Calculated properties

## ScInSe2 (R-3m)
HSE06 results
theoretical least direct gap: 1.45 eV

## VZn2N3 (No. 36)
HSE06 results
theoretical least direct gap: 2.53 eV
experiment: VZn2N3 (alloy, P63mc): band gap 2.15 eV (film, optical transmittance edge)

## zincblende MgTe
HSE06 results
theoretical least direct gap: 3.27 eV
theoretical band gap with spin-orbit coupling: 2.99 eV
density: 3.73 g/cm³
energy above competing phases: -505 meV/atom
experiment: band gap 3.6 eV; MgTe (wurtzite, P63mc): density 3.85 g/cm³

## VAlO3 (No. 161)
r2SCAN+U results
theoretical least direct gap: 1.42 eV

## BPH4 (Pmma)
HSE06 results
theoretical least direct gap: 5.80 eV

## ZnYCsS3 (No. 63)
PBEsol results
theoretical least direct gap: 2.59 eV

## Cu2Ge2Te3 (No. 166)
HSE06 results
theoretical least direct gap: 1.16 eV
theoretical band gap with spin-orbit coupling: 0.82 eV
density: 6.62 g/cm³
energy above competing phases: 98 meV/atom

## AlZn2CuSe4 (No. 121)
r²SCAN results
theoretical least direct gap: 1.46 eV

## Mg3BN3 (No. 123)
HSE06 results
theoretical least direct gap: 1.50 eV

## ErLi2RbBr4Cl2 (No. 5)
HSE06 results
remark: 4f levels left out
theoretical least direct gap: 6.10 eV
theoretical band gap with spin-orbit coupling: 5.86 eV

## GaSbHBr (No. 156)
HSE06 results
theoretical least direct gap: 1.44 eV
theoretical band gap with spin-orbit coupling: 1.21 eV

## Cr19NdO48 (No. 146)
r2SCAN+U results
remark: 4f levels left out
theoretical least direct gap: 1.79 eV

## ZnSnTe2 (R3m)
HSE06 results
theoretical least direct gap: 1.12 eV
density: 5.63 g/cm³
energy above competing phases: 73 meV/atom

## CdMgTe2 (No. 115)
HSE06 results
theoretical least direct gap: 2.37 eV
theoretical band gap with spin-orbit coupling: 2.08 eV

## Cs2PtI6 (Fm-3m)
HSE06 results
theoretical least direct gap: 1.18 eV
experiment: optical gap 1.3 eV (powder, UV-vis-NIR with integrating sphere)

## SnZnCs2Te4 (No. 70)
HSE06 results
theoretical least direct gap: 1.71 eV
theoretical band gap with spin-orbit coupling: 1.47 eV

## GeSiO4 (I-4)
r2SCAN0 results
theoretical least direct gap: 8.17 eV
density: 2.97 g/cm³
energy above competing phases: 46 meV/atom

## GeO2 (Pbcn)
HSE06 results
theoretical least direct gap: 4.13 eV
experiment: GeO2 (rutile, P42/mnm): band gap 4.68 eV (10 K, optical absorption)

## CdTlKSe3 (No. 9)
HSE06 results
theoretical least direct gap: 1.61 eV

## ULi3N3 (No. 221)
HSE06 results
theoretical least direct gap: 1.01 eV

## GaGeP (No. 156)
HSE06 results
theoretical least direct gap: 1.00 eV

## InSb3S6 (No. 12)
HSE06 results
theoretical least direct gap: 1.03 eV
theoretical band gap with spin-orbit coupling: 0.96 eV

## ZnCu2GeTeS3 (No. 8)
HSE06 results
theoretical least direct gap: 1.13 eV

## BaTiO7Te2 (No. 40)
HSE06 results
theoretical least direct gap: 3.29 eV